DFT results

Formula; Symmetry; Case; Method; Remark; Result; experimental value
cubic magnesium hydride; Fm-3m; -; WC; -; "electronic DOS in a window of about ±0.2 eV centered on the Fermi energy 0.081 states/eV per atom; total energy with respect to the rutile-type structure 82.50 meV atom⁻¹"; -
trigonal Cd4Se3Te; P3m1; uniaxial [0001] strain of +1.5%; DFT (r2SCAN); without LO-TO splitting; highest Γ-point phonon frequency 192 cm-1; -
rhombohedral Pb4ZrO6; R-3c; -; SevenNet-l3i5 (machine-learned potential); without LO-TO splitting; highest Γ-point phonon frequency 557 cm-1; -
anti-Ruddlesden-Popper Ba4Sb2O; I4/mmm; -; MACE-MPA-0 (machine-learned potential); -; volume 37.2 Å^3/atom; volume = 33.55 Å³/atom (diffraction)
In3ScO6; R3; -0.75% biaxial strain in the (0001) plane; MACE-MPA-0+D3(BJ) (machine-learned potential); -; "energy relative to the unstrained structure 1.371 meV atom⁻¹; average in-plane stress (tensile positive) -2.299 GPa"; -
tetragonal NbNO; I41md; -; GLLB-SC; -; average electron effective mass 0.54 m₀; -
tetragonal CdMg4O5; I-4m2; -; DFT-PBEsol; -; volume 12.7 Å^3/atom; -
GeSi2; Cm; -; DFT-PBEsol; -; "minimum first-shell distance around Ge 2.393 angstrom; maximum distance from Ge to its first-shell neighbors 2.461 angstrom"; -
tetragonal thallium tetrafluoroaluminate; I4/mcm; (110) in-plane biaxial strain of +0.75%; DFT-PBEsol; -; computed lowest direct band-gap energy E_dir 4.098 eV; -
rhombohedral SnSi4C2Ge3; R3m; -; DFT (r2SCAN); doubtful: it includes the strain energy of another functional's geometry; ΔHf 0.38 eV per atom; -
La2VCo16; R3m; -; DFT-PBE; -; "lattice parameter along the a axis 8.410 angstrom; unit cell dimension c 12.25 angstrom"; -
monoclinic Ge4SSeTe2; C2/m; -; DFT (LDA); -; ΔHf -0.16 eV per atom; -